Computed values

SCAN+rVV10 run on In2B2PAs3 (space group No. 8) (remark: doubtful: it includes the strain energy of another functional's geometry) finished: formation energy = 0.12 eV/atom
DFT-PBEsol run on Ru2Nb2C3 (space group No. 12) finished: volume = 11.7 Å³/atom
mBEEF run on Ba2RuPbS6 (space group No. 123), P = 4 GPa (remark: doubtful) finished: spin polarisation near the Fermi level = -56.24 %
MACE-MPA-0 (machine-learned potential) run on Ca4Zr3O10 (space group No. 139) finished: volume = 14.6 Å³/atom
DFT-PBEsol run on Ge10Sn3SiC2 (space group No. 8), uniaxially strained by +3.6% along [010] finished: theoretical band gap = 0.00 eV
DFT-PBEsol run on HgZn4SSe4 (space group I-4m2) finished: volume = 22.9 Å³/atom
SevenNet-l3i5 (machine-learned potential) run on Zr3ScS4 (space group Pm-3m) finished: formation energy = -1.49 eV/atom
DFT-HSE06 run on LiBa2CuSb2 (space group No. 187) finished: theoretical band gap = 0.86 eV
DFT-HSE06 run on Ag2InBiI6 (space group No. 146) finished: theoretical smallest direct gap = 2.416 eV, hole mass (harmonic mean over directions) = 0.462 m_e
AM05 run on Co2NiIn2 (space group No. 160) finished: net magnetic moment = 0.57 μB/atom
rVV10 run on C16H22Br6F2N2Sn (space group No. 2) finished: volume = 12.3 Å³/atom; vs observed: volume = 12.91 Å³/atom (296 K, diffraction)
rVV10 run on TaTiRu3Co3 (space group No. 115) finished: density of states within about 0.2 eV of the Fermi level = 1.218 states/eV per atom